## AuCu2In4 (C2/m, No. 12), (100) slab, 3.6 Å thick film
r2SCAN+SOC results
work function: 4.0 eV

## Pd3Cu2In (Cmmm), (010) surface, 18.5 Å film
GGA-PBEsol results
density of states within about 0.2 eV of the Fermi level: 0.289 states/eV per atom

## tetradymite-type Sb2SeTe2, Ga at the Sb position, substituted fraction x = 1/14
HSE06+D3(BJ) results
calculated widest gap near the Fermi level: 0.748 eV
calculated gap between filled and empty levels: 0.748 eV
observed: undoped Sb2SeTe2 (R-3m): band gap 0.34 eV (296 K, optical transmission)

## tetragonal BaO4W, Bi at the W position, substituted fraction x = 1/4
BEEF-vdW results
net spin moment of the cell: 1 μB
largest spin moment on one atom: 0.209 μB

## Al2CoCu (Fm-3m, No. 225), (110) slab, 10.2 Å thick film
PBEsol+DMFT results
largest lasting moment of a d shell in the paramagnet: 0.343 μB
largest instantaneous moment of a d shell: 1.363 μB
mass enhancement of the quasiparticles: 1.416

## Pb2SrTe3 (P-3m1, No. 164), (11-20) slab, 9.2 Å thick film
r2SCAN+rVV10 results
electron affinity: 3.1 eV

## HgSeTe2Zn2 (P3m1, No. 156), Cd at the Zn position (site 2 of 4), substituted fraction x = 1/12
r²SCAN results
calculated gap between filled and empty levels: 0.044 eV

## ordered CdS0.5Se0.5 (Pmm2, No. 25), Te at the S position (site 2 of 2), substituted fraction x = 1/6
HSE results
remark: doubtful: it includes the strain energy of another functional's geometry
substitution energy: 0.5 eV

## BaMnP2Rh (F222, No. 22)
GGA-PBEsol results
density of states within about 0.4 eV of the Fermi level: 0.578 states/eV per atom

## Mg2O4SnZn (Pm, No. 6), Al at the Sn position, substituted fraction x = 1/4
GGA-PBEsol results
substitution energy: -3.6 eV

## Fe2Pt2Pd5 (C2/m), (010) surface, 3.8 Å film
HISS results
remark: doubtful: the cells may be in different spin or electronic states, so their differences needn't come from the stated change
net moment: 1.0 μB/atom

## ZrRuSb (F-43m), (110) surface, 15.5 Å film
GGA-PBEsol results
density of states within about 0.2 eV of the Fermi level: 1.122 states/eV per atom